{"formula": "BaCaTiO4", "sg": "C2/m", "xc": "GGA-PBE", "cell volume per atom [Å³ per atom]": 16.2}
{"formula": "ThPd2In", "sg": "P63/mmc", "xc": "r2SCAN meta-GGA", "cell volume per atom [Å³ per atom]": 21.4}
{"formula": "CuAl2NbN4", "sg": "I-4", "xc": "r2SCANh", "cell volume per atom [Å³ per atom]": 11.4}
{"formula": "NaBeP", "sg": "No. 198", "xc": "r2SCAN+rVV10", "cell volume per atom [Å³ per atom]": 17.2}
{"formula": "RbBi₃F₁₀", "sg": "No. 225", "xc": "r2SCAN meta-GGA", "cell volume per atom [Å³ per atom]": 15.5}
{"formula": "SnReCl₈", "sg": "No. 3", "xc": "r2SCAN+rVV10", "cell volume per atom [Å³ per atom]": 25.6}
{"formula": "Cs₂CuAuO₂", "sg": "No. 69", "xc": "r2SCAN meta-GGA", "cell volume per atom [Å³ per atom]": 25.7}
{"formula": "YCoSn", "sg": "No. 62", "xc": "GGA-PBE", "cell volume per atom [Å³ per atom]": 20.5}
{"formula": "4Hb-TaS₂", "xc": "r2SCAN+rVV10", "cell volume per atom [Å³ per atom]": 19.2, "experiment": "TaS2 (Fmm2): volume = 35.06 Å³/atom (diffraction)"}
{"formula": "LuBiPoSe₂", "sg": "No. 160", "xc": "optB86b-vdW", "cell volume per atom [Å³ per atom]": 29.7}
{"formula": "KGaSe2", "sg": "I-42d", "xc": "r2SCAN+rVV10", "cell volume per atom [Å³ per atom]": 28.0}
{"formula": "B₂S₂O₉", "sg": "No. 5", "xc": "GGA-PBE", "cell volume per atom [Å³ per atom]": 12.4}
{"formula": "RbBeP", "sg": "No. 62", "xc": "r2SCAN+rVV10", "cell volume per atom [Å³ per atom]": 24.2}
{"formula": "Li₅Sr₂Ga₁₂", "sg": "No. 166", "xc": "r2SCAN meta-GGA", "cell volume per atom [Å³ per atom]": 18.1}
{"formula": "ThNiAl3", "sg": "I4mm", "xc": "r2SCAN meta-GGA", "cell volume per atom [Å³ per atom]": 18.5}
{"formula": "TiH", "sg": "Fm-3m", "xc": "r2SCAN meta-GGA", "cell volume per atom [Å³ per atom]": 9.1}
{"formula": "NiIr4", "sg": "I4/m", "xc": "r2SCAN meta-GGA", "cell volume per atom [Å³ per atom]": 13.6}
{"formula": "SbS₂₄I₃", "sg": "No. 160", "xc": "r2SCAN+D4", "cell volume per atom [Å³ per atom]": 28.2, "experiment": "volume = 28.12 Å³/atom (diffraction)"}
{"formula": "LiYHfO₄", "sg": "No. 119", "xc": "HSE06 hybrid DFT", "cell volume per atom [Å³ per atom]": 13.2}
{"formula": "PbSe", "sg": "I4/m", "xc": "r2SCAN+rVV10", "cell volume per atom [Å³ per atom]": 32.0, "experiment": "PbSe (Fm-3m): volume = 28.71 Å³/atom (diffraction)"}
{"formula": "Mg₃CrN₄", "sg": "No. 62", "xc": "r2SCAN meta-GGA", "cell volume per atom [Å³ per atom]": 12.1}
{"formula": "GdYAl₂O₆", "sg": "No. 11", "xc": "r2SCAN meta-GGA", "cell volume per atom [Å³ per atom]": 10.3}
{"formula": "α-Cr₂O₃", "xc": "GGA-PBE", "cell volume per atom [Å³ per atom]": 9.7, "experiment": "volume = 9.62 Å³/atom (diffraction)"}
{"formula": "LiGaSn", "sg": "F-43m", "xc": "GGA-PBE", "cell volume per atom [Å³ per atom]": 22.6}
{"formula": "Ca₆Rh", "sg": "No. 164", "xc": "r2SCAN+rVV10", "cell volume per atom [Å³ per atom]": 37.5}
{"formula": "La8Ru3I4", "sg": "R-3m", "xc": "r2SCAN+rVV10", "cell volume per atom [Å³ per atom]": 32.9}
{"formula": "Cs2TlLuF6", "sg": "Fm-3m", "xc": "r2SCAN+rVV10", "cell volume per atom [Å³ per atom]": 21.5}
{"formula": "Pb₂CdF₆", "sg": "No. 189", "xc": "r2SCAN meta-GGA", "cell volume per atom [Å³ per atom]": 14.0}
{"formula": "RbLi₄Br₅", "sg": "No. 82", "xc": "r2SCAN meta-GGA", "cell volume per atom [Å³ per atom]": 28.9}
{"formula": "YCuOSe", "sg": "No. 99", "xc": "r2SCAN+rVV10", "cell volume per atom [Å³ per atom]": 16.4}
{"formula": "Li2Mn(OH)6", "sg": "P31c", "xc": "r2SCAN meta-GGA", "cell volume per atom [Å³ per atom]": 7.1}
{"formula": "Fe2GeS4", "sg": "I-42m", "xc": "r2SCAN meta-GGA", "cell volume per atom [Å³ per atom]": 20.9}